DFT results

Q: What does r2SCAN meta-GGA give for Ti$_{4}$S (P2/c, no. 13)?
A: The formation energy is -0.6 eV per atom.

Task: estimate the r²SCAN+U result for h-indium manganite (P6$_{3}$cm, no. 185) (remark: the magnetic order is undecided).
Answer: largest atomic moment 3.27 μB, magnetisation 0.27 T and lead of parallel spins over the best other order -39 meV per magnetic atom
In the lab, MnInO3 (P63cm) shows an ordered moment of 3.25 μB (hexagonal manganite, for Mn, 1.5 K, neutron powder diffraction).

Task: estimate the r2SCAN meta-GGA result for Zr$_{4}$AlN$_{3}$ (P6$_{3}$/mmc, no. 194).
Answer: resistivity at 300 K 63 μΩ cm

Q: What does r2SCAN meta-GGA give for LuMoO4 (P-1)?
A: The calculated least direct gap is 1.07 eV.

Q: What does r2SCAN meta-GGA give for Ti5VC6 (C2/m)?
A: The shear modulus is 203 GPa and the Young's modulus is 488 GPa.

Q: What does HSE06 hybrid DFT give for Ag$_{2}$ZnSnS$_{4}$ (AZTS) (I$\bar{4}$, no. 82)?
A: The calculated least direct gap is 1.69 eV, the density is 4.71 g/cm³ and the energy above competing phases is -18 meV/atom.
As measured, it has a density of 4.822 g/cm³ (pirquitasite, calculated from X-ray cell, X-ray diffraction).

Q: What does DD-r²SCANH with spin-orbit coupling give for Zn$_{2}$HgTe$_{3}$ (Cc, no. 9)?
A: The excess of the least direct gap over the band gap by DD-r2SCANH is 0.00 eV.

Q: What does strained cells' stresses (r²SCAN+rVV10) give for BiScS3 (R3c)?
A: The longitudinal modulus, as AMSET was given it is 105 GPa.

Task: estimate the the Boltzmann equation for a metal (on r²SCAN's electron-phonon coupling, with PBEsol's spin-orbit correction) result for Hf2CoIn (C2/m).
Answer: mean free path of electrons at 300 K in r2SCAN, with any correction for spin-orbit coupling 2.2 nm, phonon-limited resistivity at 300 K in r2SCAN, with any correction for spin-orbit coupling 79.50 μΩ cm, resistivity at 300 K of a square wire 8 nm wide in r2SCAN, with any correction for spin-orbit coupling 46.5 μΩ cm, Drude lifetime of the electrons at 300 K in r2SCAN, with any correction for spin-orbit coupling 5.2 fs, ratio of the highest to the lowest resistivity by direction 5.71 and phonon-limited resistivity at 300 K along the best direction 41.55 μΩ cm

Task: estimate the r2SCAN meta-GGA result for Nb$_{3}$ZrC$_{4}$ (R$\bar{3}$m, no. 166).
Answer: resistivity at 300 K of a square wire 8 nm wide in r2SCAN, with any correction for spin-orbit coupling 49.1 μΩ cm, Drude lifetime of the electrons at 300 K in r2SCAN, with any correction for spin-orbit coupling 4.5 fs, phonon-limited resistivity at 77 K by Ziman's formula in r2SCAN, with any correction for spin-orbit coupling 4.16 μΩ cm, plasma energy in r2SCAN, with any correction for spin-orbit coupling 5.60 eV, rise of the phonon-limited resistivity with temperature at 300 K 0.414 % per K and ratio of the highest to the lowest resistivity by direction in r2SCAN, with any correction for spin-orbit coupling 1.02

Q: What does r2SCAN meta-GGA give for the (111) surface of ceria (CeO2) (Fm-3m)?
A: The surface energy is 0.9 J/m².
Experiment gives CeO2 (Fm-3m) a mean surface energy of 0.86 J/m² (surface enthalpy, hydrated surface, averaged over facets, calorimetry on nanoparticles).

Q: What does r2SCAN meta-GGA give for the (111) surface of Zr3Al3N (Fd-3m)?
A: The surface energy is 1.7 J/m².

Task: estimate the HSE06+D3 result for Sr2Mg(BO3)2 (C2/m).
Answer: calculated band gap 6.7 eV
In the lab, it shows an optical gap of 7.21 eV (single crystal, UV cut-off edge in transmission).

Q: What does r2SCAN meta-GGA give for ThSmN$_{2}$ (R$\bar{3}$m, no. 166)?
A: The density is 10.17 g/cm³, the energy above competing phases is 6 meV/atom and the states at Fermi level is 0.29 per eV per atom.

Q: What does r2SCAN meta-GGA give for HfS (Fm-3m)?
A: The volume is 17 Å³ per atom.

Q: What does r²SCAN+rVV10 give for PrAsSe (P4/nmm, no. 129) (remark: 4f levels left out)?
A: The calculated band gap is 0.0 eV.

Q: What does r²SCAN+rVV10 give for Li12RhZn6 (R-3)?
A: The volume is 16 Å³ per atom.

Q: What does Boltzmann equation in r²SCAN+U give for WLuO$_{4}$ (P2/c, no. 13)?
A: The share of the lattice thermal conductivity that is tunnelling between modes at 300 K by the Boltzmann equation in r2SCAN+U is 4.53 % and the mean width of the phonons, as a share of their frequency, at 300 K by the Boltzmann equation in r2SCAN+U is 2.08 %.

Task: estimate the r²SCAN+rVV10 result for Sn(SeO$_{4}$)$_{2}$ (stannic selenate) (C2/c, no. 15).
Answer: lattice thermal conductivity in its best direction at 300 K by the Boltzmann equation in r2SCAN 3.60 W/(m K)

Q: What does r²SCAN, harmonic give for Sc$_{2}$GeN (P6$_{3}$/mmc, no. 194)?
A: The top of the phonon spectrum by r2SCAN is 517 cm⁻¹, the lowest phonon among the waves that double the cell (negative if imaginary) by r2SCAN is 53 cm⁻¹, the ratio of the lowest phonon gap's upper edge to its lower (1 if there is no gap) by r2SCAN is 1.19, the root-mean-square displacement of Ge along one axis at 0 K by r2SCAN is 0.0493 Å, the mean frequency of Ge's vibrations by r2SCAN is 125 cm⁻¹ and the mean force constant of Ge by r2SCAN is 90 N/m.

Task: estimate the r2SCAN meta-GGA result for tetragonal yttrium digermanate.
Answer: static dielectric constant 11

Q: What does Meep, on r²SCAN give for Ti4VN4 (I4/m)?
A: The contrast of the mask's dense lines is 98.0 % and the mask's difference in best focus between two pitches is 5.9 nm.

Task: estimate the perturbation theory (r²SCAN) result for zinc-blende AlAs (F-43m).
Answer: electronic permittivity, as AMSET was given it 8.2

Task: estimate the r2SCAN meta-GGA result for the (110) surface of KLa2NbO6 (P21/c).
Answer: ionization potential 4.5 eV

Task: estimate the a thermal average over PBEsol's bands (fitted to HSE06's, with spin-orbit coupling) result for ordered ZnSn$_{0.5}$Si$_{0.5}$P$_{2}$ (I$\bar{4}$, no. 82).
Answer: holes' conductivity mass on HSE06's bands 0.545 mₑ

Q: What does r2SCAN meta-GGA give for Ca3CoN3 (P63/m)?
A: The formation energy is -0.9 eV per atom.

Q: What does r2SCAN meta-GGA give for GaPt$_{7}$ (Fm$\bar{3}$m, no. 225)?
A: The net magnetic moment is 0.0 μB per atom.

Task: estimate the r2SCAN meta-GGA result for CuCoFe$_{2}$ (I4/mmm, no. 139).
Answer: net magnetic moment 1.8 μB per atom

Q: What does r2SCAN meta-GGA give for an In$_{5}$La$_{3}$O$_{12}$(110) slab (Ia$\bar{3}$d, no. 230)?
A: The surface energy is 1.6 J/m².

Task: estimate the r2SCAN meta-GGA result for Ga$_{3}$Ba$_{4}$Si (Pmm2, no. 25).
Answer: volume 35 Å³ per atom

Q: What does r2SCAN meta-GGA give for Sc5SiSe4 (I4/m)?
A: The product of λ and the phonons' mean square energy in r2SCAN, with any correction for spin-orbit coupling is 174 meV², the logarithmic mean energy of the phonons that couple in r2SCAN, with any correction for spin-orbit coupling is 19.7 meV and the depairing current density without defects is 0.00 MA/cm².

Q: What does r²SCAN+rVV10 give for SrSn3S4 (P4/mmm)?
A: The volume is 25 Å³ per atom.